[an estimate of Ce³⁺'s light (r²SCAN+U ΔSCF and a learned potential's force constants, scaled to measurement)] RbBa2Sr2Ca2H5S4 (space group Ccce), site: Sr: estimated photon energy of 5d → 4f emission from trivalent cerium = 2.75 eV
[DFT (PBEsol)] ErRh3Be2 (space group Imma): E_f = -0.66 eV/atom
[r²SCAN+rVV10] NbS (space group I41md): V/N = 15.5 A^3/atom; vs lab value: NbS (P-6m2): volume 15.55 Å³/atom (diffraction)
[r²SCAN+rVV10] InGe15Te31I (space group P1), no spin: crystal density = 5.35 g/cc, cohesive energy Ec = 3.01 eV/atom
[r²SCAN+D4] Sb2TeSe2 (space group P-3c1): shear elastic modulus = 9 GPa, Young's modulus of elasticity = 25 GPa
[r²SCAN+rVV10] NaGaO2 (space group Fd-3m): E_f = -2.06 eV/atom
[DFT (r2SCAN)] Ba4Hf4O11(O2) (space group Immm): V/N = 14.2 A^3/atom
[r²SCAN+rVV10] Na2C2O4 (space group P21/c), (1 1 -1)-oriented surface: E_surf = 0.39 J/m^2
[DFT (PBEsol)] Th2HfSnC2 (space group P63/mmc): bulk modulus K = 115 GPa
[hybrid DFT (HSE06)] Cr2Te4O11 (space group P21): calculated direct gap Eg^dir = 3.78 eV, calculated band gap including spin-orbit coupling = 3.69 eV
[DFT (r2SCAN)] CeHfO2N (space group Pna21): E_f = -3.07 eV/atom
[the study of adsorption in BEEF-vdW (on RPBE's structures)] Ni2Cu3Bi (space group P4/nmm), (0 0 1)-oriented surface, slab: large: BEEF-vdW ensemble spread of the H* binding energy = 0.09 eV, BEEF-vdW ensemble spread of the S* binding energy = 0.19 eV, σ_BEEF-vdW(ΔE_ads(H) − ΔE_ads(S)) = 0.24 eV